DFT results

DFT-PBEsol predicts that Ni4Ca2B4ON (#65) has a lowest optical phonon frequency at Γ (imaginary shown as negative) of 148.6 cm^-1. DFT-PBEsol predicts that CdZr4SiC2 (#187) has a lowest optical phonon frequency at Γ (imaginary shown as negative) of 63.77 cm^-1. hybrid DFT (HSE06) gives Zn3Pt6Mo2Cr (#65) (remark: not the ground state) a ΔE_f of -0.53 eV/atom. PBEsol+D3(BJ) gives cubic perovskite HgCsF3 (biaxially strained by -3.6% in the (111) plane) (remark: doubtful) a m_h* (harmonic average over directions) of 0.763 m_e. vdW-DF gives LiScPtSn (F-43m) (remark: doubtful: it includes the strain energy of another functional's geometry) a ΔE_f of -0.85 eV/atom. LDA (VWN) predicts that InCu4Ca (#216) (+1.5% [001] uniaxial strain) has a density of states within about 0.2 eV of the Fermi energy of 0.474 states/eV per atom. hybrid DFT (HSE06) predicts that Ag2Sn3 (P-3m1) has a density of states within about 0.2 eV of the Fermi energy of 0.325 states/eV per atom. DFT (LDA) gives gamma′-Co3Ti a density of states within about 0.2 eV of the Fermi energy of 1.194 states/eV per atom, a Fermi-surface average of v_F of 2.439 10⁵ m/s, an electron spin polarization in an energy window around E_F of -56.40 % and a largest local spin magnetic moment μ_spin of 0.993 μ_B. DFT (LDA) gives Ca4TeSBr2 (P2/m) a ΔE_f of -1.82 eV/atom. DFT-PBEsol predicts that HgCd3Se2Te2 (#156) has a G_Hill of 13.75 GPa, a modulus of elasticity (Hill average) of 37.49 GPa, a second-order elastic constant C11 of 64.75 GPa, a second-order elastic constant C12 of 38.97 GPa, a second-order elastic constant C13 of 32.28 GPa and a second-order elastic constant C33 of 74.10 GPa. HISS predicts that HgCuAgGeSe4 (#82) (biaxially strained by -1% in the (100) plane) has an atomic volume of 24.4 Å³/atom. PET-OMAD-S (machine-learned potential) gives IrNbTaHf (#216) a bulk modulus of 197 GPa. r2SCAN+D3(BJ) predicts that Sn3Se4Te2 (#164) (+0.8% [11-20] uniaxial strain) (remark: without LO-TO splitting) has a highest Γ-point phonon frequency of 242 cm^-1. DFT-PBEsol gives Ca4P2HI (#166) a static dielectric constant ε_0 of 18.3. DFT (LDA) predicts that InZrSe (#129) has a ΔE_f of -0.86 eV/atom. mTASK gives CdTiTeO6 (P312) a calculated energy gap of 3.56 eV. DFT-PBEsol predicts that Co2CaGeP (#107) has a lowest optical phonon frequency at Γ (imaginary shown as negative) of 182.8 cm^-1, a phonon-limited basal-plane resistivity at room temperature of 24.02 micro-ohm cm, a c-axis ρ_e-ph at room temperature of 17.03 micro-ohm cm, a total EPC strength λ of 0.228 and a mean free path l_e of conduction electrons at room temperature of 7.219 nm. r2SCAN+rVV10 predicts that GeSb2Se4 (#166) (external pressure of 1.5 GPa) has a lowest optical phonon frequency at Γ (imaginary shown as negative) of 36.88 cm^-1. DSH gives Cs2TaOCl5 (I4mm) a calculated energy gap of 6.23 eV. optB88-vdW gives Au3SF2 (Immm) an atomic volume of 17.2 Å³/atom. DFT-PBEsol gives InCuSn2 (#123) (same cell size and shape as Ag2CuIn) a c-axis resistivity–mean free path product of 6.435 10⁻¹⁶ Ω m². MS2 gives SrSnSSe (P4/mmm) (remark: doubtful: the gap is so narrow that the bands may be crossed or inverted) a calculated E_g (direct) of 0.032 eV. DFT-PBEsol predicts that Sc3LaO6 (#148) has a static dielectric constant ε_0 of 20.2. GW (G₀W₀@HSE06) predicts that rhombohedral aluminium carbide has a calculated energy gap of 2.26 eV. Measurements on it find a band gap of 2.0 eV (approximate value). DFT (LDA) gives SnAl2ZnN4 (#82) a calculated energy gap of 1.84 eV. PBEsol+DMFT predicts that ScMo5 (C2/m) (at 12 GPa) has a largest paramagnetic-state d-shell local moment at long times of 0.092 μ_B, a maximum equal-time d-shell moment of 1.754 μ_B and a quasiparticle mass renormalisation of 1.079. DFT-PBEsol predicts that GaZn2V (#123) has a ρ_0λ averaged over transport directions of 16.51 10⁻¹⁶ Ω m², a basal-plane ρλ of 16.10 10⁻¹⁶ Ω m², a c-axis resistivity–mean free path product of 17.39 10⁻¹⁶ Ω m², a Poisson's ratio (Voigt–Reuss–Hill average) of 0.245, a v_L (polycrystal) of 5.675 km s⁻¹ and a polycrystalline transverse sound velocity of 3.297 km s⁻¹. HISS predicts that HfMgAs2 (#12) has an atomic volume of 20.5 Å³/atom. DFT-PBEsol predicts that Cr3Si (Pm-3n) (-3.6% biaxial strain in the (001) plane) has a lowest optical phonon frequency at Γ (imaginary shown as negative) of 223.8 cm^-1. AM05 gives MoRuTi2C4 (#10) a density of states within about 0.2 eV of the Fermi energy of 0.369 states/eV per atom. GFN1-xTB (tight binding) predicts that CuPt7 (#225) has an atomic volume of 16.8 Å³/atom. In experiments on it, the volume is 14.77 Å³/atom (diffraction). AM05 predicts that ZnCuTi (#99) has a density of states within about 0.2 eV of the Fermi energy of 0.952 states/eV per atom.